Ca4Mg3PbGe4 (space group P-43m, No. 215) / SevenNet-l3i5 (machine-learned potential) / volume per atom 27 Å3/atom
tantalum disulfide (space group R-3m, No. 166) / DFT-LDA / volume per atom 18 Å3/atom; vs experiment: TaS2 (Fmm2): volume = 35.06 Å³/atom (diffraction)
NaLiSi4N6 (space group Cm, No. 8) / optB88-vdW / volume per atom 10 Å3/atom
scandium aluminate (space group R-3, No. 148) / DFT-LDA / volume per atom 10 Å3/atom; vs experiment: ScAlO3 (Pnma): volume = 9.30 Å³/atom (283 K, diffraction)
In4GaP2Sb3 (space group Cm) / GGA-PBEsol / volume per atom 29 Å3/atom
lautite (CuAsS) (space group Pnma) / PET-MAD-S 1.6 (machine-learned potential) / volume per atom 19 Å3/atom; vs experiment: volume = 19.35 Å³/atom (298 K, diffraction)
Rb2CaH4 (space group I4/mmm, No. 139) / PET-MAD-S 1.6 (machine-learned potential) / volume per atom 21 Å3/atom; vs experiment: volume = 21.43 Å³/atom (diffraction)
1T-SnSe2 (space group P-3m1) / MACE-MPA-0+D3(BJ) (machine-learned potential) / volume per atom 26 Å3/atom; vs experiment: volume = 25.74 Å³/atom (diffraction)
Cu2ZrPd (space group P4/mmm, No. 123) / EAM (force field) / volume per atom 15 Å3/atom
Ti2CN (space group Pmmn) / GGA-PBEsol / volume per atom 10 Å3/atom
Fe3NiO4 (space group Pm-3m) / GGA-PBE / volume per atom 10 Å3/atom
Na4TiSnO6 (space group C2, No. 5) / MACE-MPA-0 (machine-learned potential) / volume per atom 12 Å3/atom
PdNiSi2 (space group Pmm2, No. 25) / r2SCAN meta-GGA / volume per atom 13 Å3/atom
zirconium silicon sulfide (space group P4/nmm, No. 129) / GGA-PBE / volume per atom 17 Å3/atom; vs experiment: volume = 16.95 Å³/atom (diffraction)
w-boron nitride (space group P63mc, No. 186) / DFT-LDA / volume per atom 6 Å3/atom; vs experiment: BN (F-43m): volume = 5.91 Å³/atom (diffraction)
Hf4CN3 (space group R-3m, No. 166) / GGA-PBEsol / volume per atom 12 Å3/atom
alpha-tin monoxide (space group P4/nmm, No. 129) / rev-vdW-DF2 / volume per atom 18 Å3/atom; vs experiment: volume = 17.48 Å³/atom (diffraction)
Co2Cu (space group C2/m) / MEAM (force field) / volume per atom 11 Å3/atom
Ga4Al2P3Sb2As (space group Cm, No. 8) / MACE-MPA-0 (machine-learned potential) / volume per atom 24 Å3/atom
Au4Pb2AsP2Sb (space group Cm) / GGA-PBE / volume per atom 25 Å3/atom
SnSiO4 (space group I41md, No. 109) / GGA-PBEsol / volume per atom 10 Å3/atom
NbMoSe3S (space group P3m1) / PBE+D3(BJ) / volume per atom 20 Å3/atom
bismuth oxyselenide (space group I4/mmm, No. 139) / GGA-PBE / volume per atom 20 Å3/atom; vs experiment: volume = 18.49 Å³/atom (diffraction)
Sc2InAl3N6 (space group P31m, No. 157) / optB88-vdW / volume per atom 13 Å3/atom